LDA run on TlScS2 [P63/mmc], (11-20) slab, 3.7 Å thin film finished: CBM depth below vacuum = 3.54 eV
PBEsol run on CaPbS2 [R-3m], (11-20) surface, 6.1 Å film finished: surface energy σ = 0.84 J m-2
PBEsol run on K4Br3Cl [Im-3m], substitutional oxygen on the bromine site, site fraction 1/12 finished: cell spin magnetic moment = 1 μB
RPBE run on PtSnNb2S8, two-dimensional (2D) nanosheet finished: density of electronic states g(E) within roughly 0.4 eV on either side of the Fermi level = 0.441 states/eV per atom
PBEsol run on NbTaLi2O6 [R-3], (11-20) slab, 5.2 Å thin film finished: VBM depth below vacuum = 6.92 eV
PBEsol run on Co4ZrCaSi4 [C2/m], (010) slab, 7.6 Å thin film finished: surface energy σ = 2.37 J m-2
MACE-MPA-0 (machine-learned potential) run on In4PAs2Sb [Pm], neutral indium vacancy (next to 3 As and 1 Sb), 32-atom supercell, referenced to the pure elements finished: energy of formation = 1.74 eV
PBE run on B2NP [P3m1], neutral antisite phosphorus on the boron sublattice (4-fold site), 36-atom host supercell (remark: doubtful) finished: cell spin magnetic moment = 0.206 μB, maximum site-projected spin moment = 0.016 μB
SevenNet-0 (machine-learned potential) run on AlGa2In2As5 [R3m] finished: B0 = 51 GPa
PBEsol run on Sn4Ni3Co3S4 [Cm] finished: formation energy per atom = -0.45 eV/atom
PBEsol run on TaP [P-6m2], (11-20) surface, 16.4 Å film finished: mean NN distance = 2.494 Å, distance between the top and bottom atomic planes of the slab = 14.87 Å, shortest interatomic distance = 2.444 Å
r²SCAN run on AlIn3N4 [Cm], substitutional silicon on the nitrogen site (site 3 of 4), site fraction 1/16 (remark: doubtful) finished: cell spin magnetic moment = 0.344 μB, maximum site-projected spin moment = 0.071 μB
PBEsol run on Sn2Ag3Li3 [Pmmm] finished: density of electronic states g(E) within roughly 0.4 eV on either side of the Fermi level = 0.318 states/eV per atom
LDA run on TaMoS4, sheet finished: vacuum work function = 6.22 eV
PBE run on GeSiO4 [Cc], (010) slab, 4.4 Å thin film finished: calculated minimum direct band gap = 4.315 eV
PBE run on antimony(III) sulfide, substitutional cadmium on the antimony site (5-fold site) in a sheet, 12.5% Cd substitution (remark: doubtful) finished: vacuum work function = 5.46 eV
r²SCAN run on InCo4Fe2Sb [R-3m], substitutional mercury on the indium site, site fraction 1/4 (remark: doubtful) finished: density of electronic states g(E) within roughly 0.4 eV on either side of the Fermi level = 0.266 states/eV per atom, DOS spin polarization near EF = 14.94 %
HSE06 run on BiSbS3 [Cm], two-dimensional (2D) nanosheet, thickness of 2 layers (remark: doubtful) finished: VBM depth below vacuum = 6.34 eV
PBE run on MoNbS2Se2 [P3m1], neutral antisite sulfur on the molybdenum sublattice, 24-atom host supercell (remark: doubtful) finished: density of electronic states g(E) within roughly 0.4 eV on either side of the Fermi level = 0.553 states/eV per atom
LDA run on VTa2C3 [Immm], (001) slab, 13.7 Å thin film finished: density of electronic states g(E) within roughly 0.2 eV on either side of the Fermi level = 0.587 states/eV per atom
PBE run on Ta2O5 [Pmmn] finished: volume = 14.2 Å³/atom; vs measured: Ta2O5 (Pmmm): volume 12.73 Å³/atom (diffraction)
PBE run on Fe2Ni3 [C2/m], (100) surface, 3.6 Å film finished: vacuum work function = 4.53 eV
LDA run on Ge4Si3C [R3m], (11-20) surface, 3.7 Å film finished: calculated minimum direct band gap = 0.832 eV
RPBE+D3 run on CuAl4 [Immm], (001) surface, 21.1 Å film finished: vacuum work function = 3.89 eV
PW91 run on RbKCl2 [P4/mmm], (110) surface, 12.5 Å film (remark: doubtful: it includes the strain energy of another functional's geometry) finished: surface energy σ = 0.07 J m-2
PBEsol run on CaGeN2 [I-42d] finished: volume = 13.0 Å³/atom
PBEsol+D3 run on cadmium diarsenide [I4122], neutral antisite cadmium on the arsenic sublattice, 24-atom host supercell finished: calculated E_LUMO − E_HOMO = 0.000 eV
PBEsol run on Bi2OSe2 [P4/nmm], (100) slab, 8.1 Å thin film finished: VBM depth below vacuum = 5.26 eV
mBJ run on HfZrPb2O6 [I4/m] finished: electron effective mass m* = 0.37 m_0
PBEsol run on Au [Im-3m] finished: lattice constant a = 3.242 Å, ρ = 19.20 g/cc, mean NN distance = 2.807 Å, shortest interatomic distance = 2.807 Å; vs measured: Au (fc cubic, Fm-3m): density 19.3 g/cm³ (293 K)
PBE run on CsCl-type RhMg, (110) slab, 10.9 Å thin film finished: density of electronic states g(E) within roughly 0.2 eV on either side of the Fermi level = 0.827 states/eV per atom
PW91 run on ZnK4PAs [R3m], (11-20) slab, 8.5 Å thin film (remark: doubtful: it includes the strain energy of another functional's geometry) finished: surface energy σ = 0.37 J m-2